DFT results

Within r²SCAN+rVV10, Al4Te2Se3 (space group C2/m) is found to have an atomic volume of 22.5 Å3/atom.
ThRu3B2 (space group P6/mmm) was studied in DFT (r2SCAN), where its atomic volume equals 13.5 Å3/atom. As measured, ThRu3B2 (P6/mmm) has a volume of 13.54 Å³/atom (diffraction).
Within hybrid DFT (HSE06), KTbTe4 (space group P4/nbm) is found to have an atomic volume of 34.4 Å3/atom.
Sc5Si4 (space group Cmce) was studied in DFT (r2SCAN), where its atomic volume equals 19.3 Å3/atom.
Within DFT (r2SCAN), RhSbO4 (space group I41md) is found to have an atomic volume of 11.2 Å3/atom.
Within DFT (r2SCAN), ZrV2Al4 (space group I4/mmm) is found to have an atomic volume of 16.1 Å3/atom.
Within DFT (r2SCAN), Mn3Os13 (space group Amm2) is found to have an atomic volume of 13.9 Å3/atom.
cubic sodium tungstate was studied in hybrid DFT (HSE06), where its atomic volume equals 13.7 Å3/atom. Measurements on it find a volume of 13.59 Å³/atom (298 K, diffraction).
Ag3Cd2 (space group C2/m) was studied in DFT (r2SCAN), where its atomic volume equals 18.4 Å3/atom.
YGaTe2 (space group P21/m) was studied in r²SCAN+rVV10, where its atomic volume equals 26.7 Å3/atom.
Within DFT (r2SCAN), Li3YMg4 (space group P4/mmm) is found to have an atomic volume of 22.1 Å3/atom.
bismuth telluride (space group Pnma) was studied in HSE06+D3, where its atomic volume equals 32.0 Å3/atom. As measured, Bi2Te3 (R-3m) has a volume of 33.95 Å³/atom (diffraction).
CaTi2N3 (space group Immm) was studied in DFT (r2SCAN), where its atomic volume equals 10.8 Å3/atom.
Within r²SCAN+rVV10, PrAuTe2 (space group Pbcm) is found to have an atomic volume of 28.7 Å3/atom.
Within DFT (r2SCAN), InGaSe3 (space group P61) is found to have an atomic volume of 27.3 Å3/atom.
SrCoRuO3(O2) (space group P21/c) was studied in r²SCAN+U, where its atomic volume equals 12.3 Å3/atom.
V2Co3Ga3 (space group Immm) was studied in DFT (LDA), where its atomic volume equals 11.4 Å3/atom.
Cd3PI3 (space group Cmc21) was studied in DFT (r2SCAN), where its atomic volume equals 36.8 Å3/atom.
Within r²SCAN+U, Mg2VSbO6 (space group R3) is found to have an atomic volume of 10.6 Å3/atom.
Within DFT (r2SCAN), Y3PdAl3Ge2 (space group P-62m) is found to have an atomic volume of 19.8 Å3/atom.
Within r²SCAN+rVV10, Ba2Sr2As2O (space group I4/mmm) is found to have an atomic volume of 29.3 Å3/atom.
Mg2Sn2As3P (space group C2) was studied in DFT (r2SCAN), where its atomic volume equals 27.0 Å3/atom.
La4Zn2O (space group I4/mmm) was studied in DFT (r2SCAN), where its atomic volume equals 27.0 Å3/atom.
Within r²SCAN+rVV10, Hf3PSe3 (space group Pm-3m) is found to have an atomic volume of 21.0 Å3/atom.
Pd5Se4 (space group I4/m) was studied in DFT (r2SCAN), where its atomic volume equals 18.6 Å3/atom.
Ba2Ta2O7 (space group Cmcm) was studied in r²SCANh, where its atomic volume equals 14.7 Å3/atom.
Within DFT (r2SCAN), LaIrGe2 (space group Cmcm) is found to have an atomic volume of 20.9 Å3/atom.
CaAuBi (space group F-43m) was studied in DFT (PBEsol), where its atomic volume equals 26.7 Å3/atom. As measured, CaAuBi (F-43m) has a volume of 26.80 Å³/atom (diffraction).
Within DFT (r2SCAN), Hf3CSb (space group Pm-3m) is found to have an atomic volume of 18.3 Å3/atom.
Sc4C3 (space group I-43d) was studied in DFT (r2SCAN), where its atomic volume equals 13.3 Å3/atom.
Within hybrid DFT (HSE06), SrLa4ON4 (space group I4) is found to have an atomic volume of 18.4 Å3/atom.
Within DFT (r2SCAN), ScOsSi (space group P-62m) (non-spin-polarized) is found to have an atomic volume of 15.3 Å3/atom.